Calculated properties

Task: estimate the RPBE result for a (11$\bar{2}$0) slab of MoNaO$_{2}$ (R$\bar{3}$m) (4.2 Å film).
Answer: calculated bandgap 0.00 eV

Task: estimate the r2SCAN meta-GGA result for a (110) slab of rock-salt zirconium nitride (Fm$\bar{3}$m) (4.8 Å film).
Answer: calculated bandgap 0.00 eV
In the lab, bulk ZrN (Fm-3m) shows a band gap of 0 eV (a metal, no gap).

Q: What does PBE0@PBE give for the (010) AlGaIn2As3P surface (Cm) (6.2 Å film)?
A: The calculated bandgap is 1.63 eV.

Q: What does GLLB-SC give for sphalerite (zinc sulfide)?
A: The calculated bandgap is 3.77 eV.
Measurements on it find a band gap of 3.6 eV (sphalerite, at Γ).

Task: estimate the PBE0@PBE result for a (11$\bar{2}$0) slab of gallium nitride (8.0 Å film).
Answer: calculated bandgap 3.72 eV
As measured, bulk GaN (wurtzite, P63mc) has a band gap of 3.4 eV (at Γ).

Task: estimate the DFT-LDA result for a two-dimensional structure of FeCuI$_{4}$ (P2/m) (2 layers).
Answer: calculated bandgap 0.00 eV

Task: estimate the HSE06 hybrid DFT result for HgCdSe$_{2}$ (P3m1).
Answer: calculated bandgap 0.62 eV

Q: What does DFT (PBEsol) give for a (100) slab of Ga$_{3}$P$_{2}$As (Imm2) (7.8 Å film)?
A: The calculated bandgap is 1.06 eV.

Q: What does HSE06@PBE give for a two-dimensional structure of BiSnSbTe$_{4}$ (P2$_{1}$/m) (2 layers)?
A: The calculated bandgap is 0.67 eV.

Q: What does HSE06 hybrid DFT give for a (110) slab of rock-salt barium telluride (4.9 Å film)?
A: The calculated bandgap is 3.14 eV.

Task: estimate the DFT (PBE) result for a (001) slab of zirconium diarsenide (Pnma) (18.0 Å film).
Answer: calculated bandgap 0.00 eV

Task: estimate the DFT (PBE) result for a (11$\bar{2}$0) slab of AlInPSb (R3m) (4.3 Å film).
Answer: calculated bandgap 1.66 eV

Q: What does DFT (PBE) give for a (11$\bar{2}$0) slab of TiSiC$_{2}$ (P3m1) (6.5 Å film)?
A: The calculated bandgap is 0.79 eV.

Task: estimate the DFT (PBE) result for Nb$_{2}$V$_{3}$TaN$_{6}$ (P$\bar{6}$).
Answer: calculated bandgap 0.00 eV

Task: estimate the HSEsol result for a slab model of the (001) surface of silica (about 9 Å thick, with Te for the outermost O).
Answer: calculated bandgap 2.43 eV

Q: What does PBE+D3 give for a (10$\bar{1}$0) slab of SiAl$_{2}$ (P$\bar{3}$m1) (17.2 Å film)?
A: The calculated bandgap is 0.00 eV.

Task: estimate the PBE0 result for MgZnSc4Se8 (F-43m).
Answer: calculated bandgap 2.15 eV

Task: estimate the HSEsol result for a (11$\bar{2}$0) slab of AlBN$_{2}$ (P3m1) (7.1 Å film).
Answer: calculated bandgap 3.70 eV

Task: estimate the HSE06+D3(BJ) result for a (010) slab of GaIn$_{2}$P$_{2}$As (Imm2) (8.3 Å film).
Answer: calculated bandgap 1.67 eV

Q: What does optB88-vdW give for a two-dimensional structure of In$_{2}$SeS (P3m1) (3 layers)?
A: The calculated bandgap is 0.74 eV.

Q: What does DFT (PBE) give for a (001) slab of Ti$_{2}$HfN$_{3}$ (Immm) (18.5 Å film)?
A: The calculated bandgap is 0.00 eV.

Task: estimate the vdW-DF result for a (11$\bar{2}$0) slab of InNaSe$_{2}$ (R$\bar{3}$m) (6.0 Å film).
Answer: calculated bandgap 0.93 eV

Q: What does DFT (PBEsol) give for Zr$_{3}$HfO$_{8}$ (Amm2)?
A: The calculated bandgap is 4.07 eV.

Q: What does DFT (PBE) give for PdF4 (I41md)?
A: The calculated bandgap is 0.66 eV.